Calculated properties

- Al2W2O7 in C2/m: r2SCAN (remark: doubtful) lattice constant b 7.101 Å, lattice constant c 5.029 Å, mean distance from the W site to its 7 nearest neighbours 2.102 Å
- BaTaO2 in C2/m: PBEsol (remark: doubtful: it relaxed to a cell whose proportions differ from the given one's by over 8%) volume 14.1 Å³ per atom
- BaIn2O4 in P2_1/m: HSE06 theoretical smallest direct gap 3.800 eV; vs lab value: BaIn2O4 (monoclinic, P21/c): band gap 2.8 eV (powder, diffuse reflectance)
- Ta2NiPt in Pmm2, at 2 GPa: HSE06 volume 15.1 Å³ per atom
- MoCl6 in P-31m, P = 1 GPa: HSE06+D3 volume 24.6 Å³ per atom
- Ta2MoOs in Fm-3m: r2SCAN formation energy -0.45 eV per atom
- rocksalt KBr in Fm-3m, -3% [111] uniaxial strain: HSE06 theoretical smallest direct gap 5.498 eV; vs lab value: unstrained KBr (Fm-3m): band gap 7.4 eV
- CaNi2AlIn in I-4m2: AM05 density of states within about 0.2 eV of the Fermi level 0.611 states/eV per atom
- Hf4CP in I4_1md: SevenNet-0 (machine-learned potential) lowest optical phonon at the zone centre (negative if imaginary) -42.75 cm⁻¹
- ordered Mg0.5Cd0.5BeTe2 in P3m1: PBEsol bulk modulus 46 GPa
- AgCu2I4 in P-42m, P = 1 GPa: PBEsol reflectance at 589 nm 10.61 %, refractive index at 589 nm 1.955, extinction coefficient at 589 nm 0.126, refractive index at 193 nm 2.437, extinction coefficient at 193 nm 1.581
- Rh8AgAu in P2/m: PBEsol elastic Debye temperature 408.1 K
- Sr2Sc2O5 in P4/mmm, -2% [100] uniaxial strain: mBJ (remark: doubtful) hole mass (harmonic mean over directions) 1.367 m_e
- Ca5Bi2O2 in P4/mmm: PBEsol formation energy -1.85 eV per atom
- cubic perovskite LaGaO3: rev-vdW-DF2 (remark: doubtful) hole mass (harmonic mean over directions) 1.010 m_e
- Mg4Zn3O7 in R-3m, R-3m-type order, 43% pairs of dissimilar atoms: r2SCAN volume 9.5 Å³ per atom